{"formula": "Ga1 O3 Sb1", "sg": "Pcca", "xc": "DFT-PBEsol", "V/N [Å3/atom]": 13.3}
{"formula": "As1 Hf4 N2 S1", "sg": "P-6m2", "xc": "DFT-r2SCAN", "formation energy from the elements [eV atom⁻¹]": -1.53}
{"formula": "Be1 Cu2 Sn1 Te4", "sg": "I-42m", "xc": "DFT-r2SCAN", "lowest optical phonon frequency at Γ (imaginary shown as negative) [cm⁻¹]": 57.29}
{"formula": "Cu4 Ni1", "sg": "C2/m", "xc": "PET-OMat-S (machine-learned potential)", "V/N [Å3/atom]": 11.5}
{"formula": "C4 Ca3 Co1", "sg": "C2/m", "case": "+1% biaxial strain in the (100) plane", "xc": "vdW-DF-cx", "density of states within about 0.2 eV of the Fermi energy [states/eV per atom]": 0.306, "ΔE vs. the undeformed cell [meV atom⁻¹]": 0.763, "direction-averaged in-plane stress σip (positive for tension) [GPa]": 0.858}
{"formula": "Ga1 In3 Se2 Te2", "sg": "R3m", "case": "+0.75% shear strain between [1-100] and [11-20]", "xc": "PBE0+SOC", "theoretical lowest direct bandgap [eV]": 0.936}
{"formula": "Pb1 Pd5", "sg": "R32", "xc": "DFT-PBEsol", "B0 [GPa]": 174}
{"formula": "Cu1 Ta1", "sg": "P4/mmm", "xc": "DFT-PBEsol", "V/N [Å3/atom]": 14.5}
{"formula": "Cs3 Rb5 Se4", "sg": "Pm", "xc": "PET-OMAD-S (machine-learned potential)", "lowest optical phonon frequency at Γ (imaginary shown as negative) [cm⁻¹]": 22.77}
{"formula": "Ag4 K1 Rb3 Se4", "sg": "I4mm", "xc": "DFT-HSE06", "formation energy from the elements [eV atom⁻¹]": -0.76}
{"formula": "AgAl4", "sg": "R-3m", "xc": "SevenNet-l3i5 (machine-learned potential)", "formation energy from the elements [eV atom⁻¹]": -0.02}
{"formula": "S2 Se4 Si1 Sn2", "sg": "P3m1", "case": "at 3 GPa", "xc": "optB88-vdW", "V/N [Å3/atom]": 22.3}
{"formula": "Cu5 W1", "sg": "R32", "case": "on the lattice of WPt5", "xc": "LAK", "remark": "doubtful: the cells may be in different spin or electronic states, so their differences needn't come from the stated change", "density of states within about 0.2 eV of the Fermi energy [states/eV per atom]": 0.525}
{"formula": "O1 Ti1 Zr3", "sg": "Pm-3m", "xc": "DFT-PBEsol", "remark": "without LO-TO splitting", "maximum zone-center phonon frequency (no LO-TO splitting) [cm⁻¹]": 518}
{"formula": "Cd1 Mg2 O4 Zn1", "sg": "P-4m2", "case": "+1% biaxial strain in the (001) plane", "xc": "SCAN", "ΔE vs. the undeformed cell [meV atom⁻¹]": 0.893, "direction-averaged in-plane stress σip (positive for tension) [GPa]": 1.017}
{"formula": "molybdenum dinitride", "sg": "P63/mmc", "case": "-1.2% uniaxial strain along [11-20]", "xc": "DFT-PBEsol", "theoretical bandgap [eV]": 0.96}
{"formula": "As3 B1 In3 Sb1", "sg": "Pm", "xc": "DFT-r2SCAN", "formation energy from the elements [eV atom⁻¹]": -0.01}
{"formula": "antiperovskite Sr3SnO", "sg": "Pm-3m", "case": "-1.6% uniaxial strain along [001]", "xc": "SCAN", "V/N [Å3/atom]": 26.9}
{"formula": "CaHfN2", "sg": "I-42d", "xc": "DFT-r2SCAN", "ρ_calc [g/cc]": 6.238, "mean distance to the closest neighbouring atom [Å]": 2.143, "mean distance between the hafnium site and the 4 closest atoms [Å]": 2.055}
{"formula": "Mg1 Pt7", "sg": "Fm-3m", "xc": "DFT-r2SCAN", "V/N [Å3/atom]": 15.2}
{"formula": "Ag4 Ga1 In1 Zn2", "sg": "Cmmm", "xc": "DFT-r2SCAN", "lowest optical phonon frequency at Γ (imaginary shown as negative) [cm⁻¹]": 27.07}
{"formula": "B2 cobalt aluminide", "case": "+1.2% shear strain between [110] and [001]", "xc": "DFT-r2SCAN", "mean distance to the closest neighbouring atom [Å]": 2.431, "shortest Al nearest-neighbour distance [Å]": 2.431, "maximum first-shell bond length around aluminum [Å]": 2.459}
{"formula": "As2 Ca1 Os2", "sg": "I4/mmm", "xc": "MS-B86bl", "remark": "doubtful: it includes the strain energy of another functional's geometry", "formation energy from the elements [eV atom⁻¹]": -0.27}
{"formula": "Ba1 Si3 Zn1", "sg": "I4mm", "xc": "MACE-MPA-0 (machine-learned potential)", "formation energy from the elements [eV atom⁻¹]": -0.17}
{"formula": "lithium hexafluorotitanate", "sg": "P-31m", "xc": "SevenNet-0 (machine-learned potential)", "V/N [Å3/atom]": 10.7, "experiment": "Li2TiF6 (P42/mnm): volume 10.64 Å³/atom (diffraction)"}
{"formula": "wurtzite MgTe", "sg": "P63mc", "case": "+1.5% shear strain between [11-20] and [0001]", "xc": "DFT-PBEsol", "remark": "without LO-TO splitting", "maximum zone-center phonon frequency (no LO-TO splitting) [cm⁻¹]": 261}
{"formula": "Ag2 Ca1 In1", "sg": "Fm-3m", "xc": "DFT-PBEsol", "remark": "without LO-TO splitting", "maximum zone-center phonon frequency (no LO-TO splitting) [cm⁻¹]": 203}
{"formula": "In3SbTe2", "sg": "Immm", "case": "at 0.5 GPa", "xc": "DFT-PBEsol", "theoretical bandgap [eV]": 0.00}
{"formula": "Fe1 Ni2 Te4", "sg": "C2/m", "case": "+3% biaxial strain in the (001) plane", "xc": "DFT-PBEsol", "remark": "without LO-TO splitting", "maximum zone-center phonon frequency (no LO-TO splitting) [cm⁻¹]": 206}
{"formula": "ZrNb3C4", "sg": "Cmmm", "xc": "SOGGA", "V/N [Å3/atom]": 11.3}
{"formula": "I4 Li1 Na2 Tl1", "sg": "Cmmm", "case": "+1% biaxial strain in the (010) plane, other dimensions held", "xc": "DFT-r2SCAN", "remark": "without LO-TO splitting", "maximum zone-center phonon frequency (no LO-TO splitting) [cm⁻¹]": 178}
{"formula": "Ca3 N6 W2", "sg": "I4/mmm", "xc": "DFT-PBEsol", "theoretical bandgap [eV]": 0.00}